Simulation summary

YNbO4 [P-4m2], at 5 GPa / PBEsol / computed smallest direct gap: 2.134 eV [experimental value: YNbO4 (C2/c) at ambient pressure: band gap 4.1 eV (powder, absorption edge and luminescence excitation)]
SrGe6N8 [Imm2], constrained to the SrSi6N8 lattice / HSE06@PBE / computed smallest direct gap: 4.388 eV